Computed values

According to HSE06, Ba2P (space group Pnnm, orthorhombic) (remark: without LO-TO splitting) has an ω_max(Γ) of 189 cm-1.
According to PET-OMAD-S+D3(BJ) (machine-learned potential), Al2InGa2As5 (space group Cm, monoclinic) ((010) biaxial strain, ε = -2.4%) (remark: without LO-TO splitting) has an ω_max(Γ) of 380 cm-1.
According to PBEsol, Ag2SiSe3 (space group P21/c, monoclinic) (fixed Ag2SiS3 cell) (remark: without LO-TO splitting) has an ω_max(Γ) of 479 cm-1.
According to r²SCAN+D3(BJ), Ge3Sn2S5Se5 (space group P3m1, trigonal) (remark: without LO-TO splitting) has an ω_max(Γ) of 370 cm-1.
According to PET-MAD-S 1.6 (machine-learned potential), La2Ag3AuSi4 (space group C222, orthorhombic) (remark: without LO-TO splitting) has an ω_max(Γ) of 391 cm-1.
According to CAM-B3LYP, LuScB2O6 (space group R-3, rhombohedral) (+0.5% strain applied along the [0001] axis) (remark: without LO-TO splitting) has an ω_max(Γ) of 1267 cm-1.
According to HISS, WSi5C6 (space group P3m1) (remark: without LO-TO splitting) has an ω_max(Γ) of 958 cm-1.
According to r²SCAN, Ti2MoZr6N3 (space group C2/m, monoclinic) (remark: without LO-TO splitting) has an ω_max(Γ) of 687 cm-1.
At the PBEsol level, β1-Cu3Al (space group Fm-3m) (-0.75% uniaxial strain along [111]) (remark: without LO-TO splitting) shows an ω_max(Γ) of 308 cm-1.
At the r²SCAN level, luzonite Cu3AsS4 (+3% strain applied along the [100] axis) (remark: without LO-TO splitting) shows an ω_max(Γ) of 325 cm-1.
According to PBEsol, Ni3CuSi2 (space group P6/mmm, hexagonal) (remark: without LO-TO splitting) has an ω_max(Γ) of 433 cm-1.
According to PET-OMat-S+D3(BJ) (machine-learned potential), In4AlSb5 (space group I-4m2) (+2.25% shear strain between [110] and [001]) (remark: without LO-TO splitting) has an ω_max(Γ) of 303 cm-1.
At the PET-MAD-S 1.6+D3(BJ) (machine-learned potential) level, Mg8SeSTe6 (space group Pm) (+2% uniaxial strain along [010]) (remark: without LO-TO splitting) shows an ω_max(Γ) of 325 cm-1.
According to HSE06, TaW3Si8 (space group Pmmm) (remark: without LO-TO splitting) has an ω_max(Γ) of 450 cm-1.
At the HSE06 level, NaLa2RuO6 (space group C2/m, monoclinic) (remark: not the ground state; without LO-TO splitting) shows an ω_max(Γ) of 718 cm-1.
According to r²SCAN, K2Na2ZrSe4 (space group C2/m, monoclinic) (remark: without LO-TO splitting) has an ω_max(Γ) of 252 cm-1.
According to GFN1-xTB (tight binding), spinel ZnGa2O4 (space group Fd-3m) (remark: without LO-TO splitting) has an ω_max(Γ) of 508 cm-1. Experimentally, it has a highest zone-centre phonon of 706 cm⁻¹ (powder, Raman).
According to HSE06, rocksalt CdO (remark: without LO-TO splitting) has an ω_max(Γ) of 249 cm-1. Experimentally, it has a highest zone-centre phonon of 262 cm⁻¹ (rocksalt, infrared measurements).
At the PBEsol level, VPbO2 (space group R-3m, rhombohedral) (under uniaxial strain of +2% in the [11-20] direction, other dimensions fixed) (remark: without LO-TO splitting) shows an ω_max(Γ) of 469 cm-1.
According to PBEsol, Ag2Al2STeSe2 (space group C2, monoclinic) ((001) biaxial strain, ε = -1%) (remark: without LO-TO splitting) has an ω_max(Γ) of 412 cm-1.
At the PET-OMat-S (machine-learned potential) level, Mo3Pb (space group Pm-3n) (remark: without LO-TO splitting) shows an ω_max(Γ) of 208 cm-1.
At the vdW-DF level, TiPdZn2 (space group F-43m) (remark: without LO-TO splitting) shows an ω_max(Γ) of 232 cm-1.
According to SevenNet-l3i5 (machine-learned potential), L12 Pt3Ag (space group Pm-3m) (+2.4% biaxial strain in the (001) plane, other dimensions held) (remark: without LO-TO splitting) has an ω_max(Γ) of 152 cm-1.
According to BEEF-vdW, AuGaSe2 (space group P-4m2, tetragonal) (fixed AgGaSe2 cell) (remark: without LO-TO splitting) has an ω_max(Γ) of 241 cm-1.
According to rVV10, HfTiTe4 (space group P2/m, monoclinic) (at p = 4.5 GPa) (remark: without LO-TO splitting) has an ω_max(Γ) of 252 cm-1.
According to PET-MAD-S 1.6 (machine-learned potential), SrAu5 (space group F-43m, cubic) (remark: without LO-TO splitting) has an ω_max(Γ) of 194 cm-1.
According to HSE06, CdZn3Se2Te2 (space group Cm) (+2.4% biaxial strain in the (001) plane) (remark: without LO-TO splitting) has an ω_max(Γ) of 195 cm-1.
According to HSE06, YTlSSe (space group P-6m2, hexagonal) (-2.4% strain applied along the [0001] axis) (remark: without LO-TO splitting) has an ω_max(Γ) of 284 cm-1.
At the PBEsol level, YAsV2O8 (space group I-4m2) (remark: without LO-TO splitting) shows an ω_max(Γ) of 915 cm-1.
According to PET-OMat-S (machine-learned potential), MgPb4SeTe4 (space group Imm2, orthorhombic) (fixed MgHg4SeTe4 cell) (remark: without LO-TO splitting) has an ω_max(Γ) of 419 cm-1.
At the SOGGA level, GeSb3 (space group R-3m, rhombohedral) (remark: doubtful: it relaxed to a cell whose proportions differ from the given one's by over 8%; without LO-TO splitting) shows an ω_max(Γ) of 131 cm-1.
According to HSE06, tetragonal CaWO4 (+3.38% shear deformation between [110] and [001]) (remark: without LO-TO splitting) has an ω_max(Γ) of 949 cm-1. In experiments on unstrained CaWO4 (scheelite, I41/a), the highest zone-centre phonon is 912 cm⁻¹ (single crystal, Raman, Ag mode).